Calculated properties

Q: What does GGA-PBEsol give for the (111) facet of ceria (ceric oxide) (Fm3̄m) (film thickness 12.5 Å)?
A: The ionisation energy is 6.32 eV.
In experiments on CeO2 (Fm-3m), the ionisation energy is 7.7 eV (film, (111) face, photoelectron spectroscopy).

Task: estimate the GGA-PBEsol result for a neutral chromium antisite on the tantalum site (site 1 of 3) in C3 Cr1 Ta2 (P3̄m1) (48-site supercell, all Δμ = 0 relative to the elemental phases) (remark: doubtful).
Answer: E_f 1.84 eV

Q: What does PET-OMat-S (machine-learned potential) give for Al1 Ca1 Ga1 Mg5 (C2/c)?
A: The polycrystalline shear modulus in the Voigt-Reuss-Hill approximation is 20.14 GPa, the Hill-averaged Young's modulus is 51.22 GPa, the highest Γ-point phonon frequency of the simulation cell is 304.4 cm⁻¹, the Poisson's ratio (Voigt–Reuss–Hill average) is 0.272, the longitudinal wave speed c_L in a polycrystal is 5.319 km/s and the transverse elastic wave velocity in the polycrystal is 2.977 km/s.

Q: What does BEEF-vdW give for nickel on the platinum site (site 2 of 4) in Pt9 Sn1 Zr2 (P4/mmm) (1 out of 18) (remark: doubtful: it includes the strain energy of another functional's geometry)?
A: The energy of substitution is 0.65 eV.

Task: estimate the PET-MAD-S 1.6 (machine-learned potential) result for Ir1 Zn8 (I4/mmm) (remark: without LO-TO splitting).
Answer: highest-frequency Γ mode without LO–TO splitting 191 cm⁻¹

Task: estimate the HSE06 hybrid DFT result for TaMoAs2 (P-3m1) (remark: doubtful: it includes the strain energy of another functional's geometry).
Answer: formation energy per atom -0.42 eV/atom

Task: estimate the r2SCAN meta-GGA result for a neutral vacancy on the strontium sublattice in La1 O6 Sr2 Ta1 (P2₁/c) (40 atoms/cell) (remark: doubtful: two programs disagree under PBEsol).
Answer: largest single-site spin moment (m_max) 0.613 μ_B

Q: What does HSE06 hybrid DFT give for the (010) facet of Au1 Bi1 O2 (P2₁/m) (film thickness 10.9 Å)?
A: The γ_surf is 0.32 J/m².

Task: estimate the HSE12s result for P2 Sc1 Ti2 Zr1 (I4mm).
Answer: N(E) within ~0.2 eV of E_F 0.523 states/eV per atom

Q: What does r2SCAN meta-GGA give for a (001) thin film of Pd1 V1 (thickness ≈ 12 Å, Co substituted for the outermost Pd)?
A: The workfunction is 4.55 eV.

Task: estimate the PET-OMat-S (machine-learned potential) result for ordered Mo₀.₅W₂.₅Si (P4̄m2).
Answer: transverse elastic wave velocity in the polycrystal 3.162 km/s and Debye temperature derived from elastic moduli 424.1 K

Task: estimate the r2SCAN+D3(BJ)-ATM result for a neutral native gallium interstitial in Ga1 In3 Se3 Te1 (Pmn2₁) (32-site supercell, all Δμ = 0 relative to the elemental phases) (remark: doubtful: it includes the strain energy of another functional's geometry).
Answer: E_f 1.39 eV